Simulation summary

Q: What does r²SCAN give for SrMg2H6 in P4/mmm, No. 123?
A: The static ε_r is 8.9.

Task: estimate the LDA result for Ag3TaSSe3 in R3m, No. 160.
Answer: static ε_r 6.2

Task: estimate the PBEsol result for CaGeSe2 in Pm (remark: doubtful).
Answer: static ε_r 46.4

Task: estimate the r²SCAN result for Zr3GeO8 in I-42m, No. 121.
Answer: static ε_r 23.1

Q: What does PBEsol give for Ba2AuP in Fm-3m, No. 225 (ε_biax = -1.5% in the (111) plane) (remark: doubtful)?
A: The static ε_r is 37.8.

Task: estimate the r²SCAN result for Y2BiSbS6 in Pm (remark: doubtful).
Answer: static ε_r 28.4

Task: estimate the PBEsol result for Cs2SnZn2Te4 in C2/m, No. 12 (remark: doubtful).
Answer: static ε_r 19.7

Task: estimate the PBEsol result for SrLa2HfO6 in R3, No. 146.
Answer: static ε_r 18.9

Task: estimate the r²SCAN result for BaCu2GeS4 in P3121, No. 152 (ε_biax = +1.6% in the (0001) plane).
Answer: static ε_r 10.7

Task: estimate the PBEsol result for CsRbIn2O2 in Cm, No. 8.
Answer: static ε_r 11.4

Task: estimate the PBEsol result for Ba2CaF6 in Immm.
Answer: static ε_r 10.1

Q: What does r²SCAN give for MgZnSSe in R3m, No. 160 (ε_biax = -1.5% in the (10-10) plane)?
A: The static ε_r is 7.8.

Task: estimate the PBEsol result for chalcopyrite AgGaS2 in I-42d (-1.5% biaxial strain in the (001) plane) (remark: doubtful).
Answer: static ε_r 10.2
Measurements on unstrained AgGaS2 (chalcopyrite, I-42d) find a static permittivity of 8.37.

Task: estimate the PBEsol result for Sc3InAlN5 in R3m, No. 160.
Answer: static ε_r 39.0

Task: estimate the PBEsol result for BeCu2Cl4 in I-42m, No. 121.
Answer: static ε_r 5.6

Q: What does r²SCAN give for orthorhombic MgSiN2 in Pna21 (-2.4% uniaxial strain along [100])?
A: The static ε_r is 8.3.
As measured, unstrained MgSiN2 (Pna21) has a static permittivity of 9.5 (powder).

Q: What does PBEsol+D3(BJ)-ATM give for RbTaF6 in Fm-3m, No. 225?
A: The static ε_r is 3.5.

Q: What does PBEsol give for Mg2SiO4 in P-3m1 (+1.2% uniaxial strain along [11-20])?
A: The static ε_r is 8.1.
Measurements on unstrained Mg2SiO4 (forsterite, Pnma) find a static permittivity of 6.4 (293 K).

Task: estimate the r²SCAN result for Rb2NaInF6 in I4/m, No. 87 (+3.6% equibiaxial strain in (110), other strain components zero) (remark: doubtful).
Answer: static ε_r 10.2

Q: What does r2SCAN+D4 give for CuAlS2 in P63/mmc, No. 194?
A: The static ε_r is 9.2.
Experimentally, CuAlS2 (I-42d) has a static permittivity of 7.

Q: What does r²SCAN give for Nb2O5 in C2/m, No. 12 (+3% [001] uniaxial strain)?
A: The static ε_r is 34.4.
When unstrained Nb2O5 (amorphous) is measured, the static permittivity is 41.4 (ac value).

Q: What does r2SCAN+D3(BJ)-ATM give for zinc blende AlP (shear strain of +4.5% between the [110] and [001] directions)?
A: The static ε_r is 9.5.
Experimentally, unstrained AlP (F-43m) has a static permittivity of 9.8 (300 K).

Task: estimate the PBEsol result for CdZn2SSe2 in I-4m2 (remark: doubtful).
Answer: static ε_r 10.5

Task: estimate the PBEsol result for BeCuGaS3 in Cm, No. 8.
Answer: static ε_r 9.7

Task: estimate the PBEsol result for SrPdBr6 in R-3, No. 148 (remark: doubtful).
Answer: static ε_r 11.1

Task: estimate the PBEsol result for Sr2AlNbO6 in I4/m, No. 87 (+2.4% [110] uniaxial strain).
Answer: static ε_r 31.7
In the lab, unstrained Sr2AlNbO6 (Fm-3m) shows a static permittivity of 25 (ceramic, microwave frequency).

Q: What does r²SCAN give for ilmenite-type MgSiO3 (+1.5% [1-100] uniaxial strain)?
A: The static ε_r is 9.5.
Experiment gives unstrained MgSiO3 (enstatite, Pbca) a static permittivity of 8.23.

Q: What does PBEsol give for wurtzite ZnS (shear strain of +1.5% between the [0001] and [1-100] directions)?
A: The static ε_r is 8.8.
Experimentally, unstrained ZnS (F-43m) has a static permittivity of 8.9 (300 K, oscillator fit to infrared reflectivity).

Task: estimate the r2SCAN+D4 result for KAgO2 in C2/c (+1.5% biaxial strain in the (001) plane, other dimensions held).
Answer: static ε_r 6.2

Task: estimate the PBEsol result for Sr2GeO4 in I4/mmm, No. 139.
Answer: static ε_r 16.9

Task: estimate the PBEsol result for CsHSe in P21/m.
Answer: static ε_r 6.8

Task: estimate the LDA result for Al4S4TeSe in Imm2, No. 44.
Answer: static ε_r 8.1